Simulation summary

Task: estimate the PET-OMat-S+D3(BJ) (machine-learned potential) result for Mg₃Hg₃Se₅Te (P3m1).
Answer: B0 46 GPa

Task: estimate the PET-OMat-S (machine-learned potential) result for Fe4Pt3Mn (Pmmm).
Answer: B0 54 GPa

Q: What does PET-OMat-S (machine-learned potential) give for Fe₃Co (P2/m)?
A: The B0 is 162 GPa.

Task: estimate the rev-vdW-DF2 result for NbN (I4₁md).
Answer: B0 320 GPa
As measured, NbN (hexagonal epsilon, P63/mmc) has a bulk modulus of 373 GPa (ceramic, 300 K, ultrasonic measurements).

Q: What does PET-OMat-S (machine-learned potential) give for AuCuAgSn (Ama2)?
A: The B0 is 77 GPa.

Task: estimate the DFT (PBEsol) result for FeIr4In3 (P4/mmm).
Answer: B0 214 GPa

Task: estimate the PET-MAD-S 1.6 (machine-learned potential) result for WRu₂Al₈ (C2/m).
Answer: B0 144 GPa

Q: What does PET-OMat-S (machine-learned potential) give for Ag₅Cu₄ (I4/mmm)?
A: The B0 is 102 GPa.

Q: What does DFT (PBEsol) give for MgCdZn2O4 (R3m)?
A: The B0 is 124 GPa.

Q: What does DFT (PBEsol) give for SrSnS2 (R-3m)?
A: The B0 is 57 GPa.

Task: estimate the r2SCAN meta-GGA result for Cs2BaCd2Se4 (C2/m).
Answer: B0 20 GPa

Q: What does MACE-MPA-0 (machine-learned potential) give for CoAuCuSn₃ (P3̄m1)?
A: The B0 is 87 GPa.

Q: What does r2SCAN meta-GGA give for Mg2Hg2STe3 (P3m1)?
A: The B0 is 41 GPa.

Q: What does r2SCAN meta-GGA give for LaZr2Sn (Cmcm)?
A: The B0 is 66 GPa.

Task: estimate the DFT (PBEsol) result for W₃Sn (Pm3̄n).
Answer: B0 261 GPa

Task: estimate the HSE06 hybrid DFT result for TiIn7 (Fm-3m).
Answer: B0 57 GPa

Q: What does BEEF-vdW give for half-Heusler URhSb?
A: The B0 is 106 GPa.

Task: estimate the WC result for MgCdTe2 (P-4m2).
Answer: B0 40 GPa

Task: estimate the PET-OMat-S (machine-learned potential) result for CdGeAs₂ (P4̄m2).
Answer: B0 50 GPa
In experiments on CdGeAs2 (I-42d), the bulk modulus is 69.7 GPa.

Q: What does MACE-MPA-0 (machine-learned potential) give for YGaO3 (Pm-3m)?
A: The B0 is 189 GPa.

Task: estimate the HSE06 hybrid DFT result for LaPtSn₂Si (I4mm) (on the lattice of LaPtGe2Si).
Answer: B0 189 GPa

Q: What does DFT (PBEsol) give for Mo₃GaC₂ (P6₃/mmc)?
A: The B0 is 238 GPa.

Task: estimate the DFT-LDA result for ScCrIr₆ (P4/mmm).
Answer: B0 328 GPa

Task: estimate the rVV10 result for C₆H₆In₂F₂O₄ (P1̄).
Answer: B0 26 GPa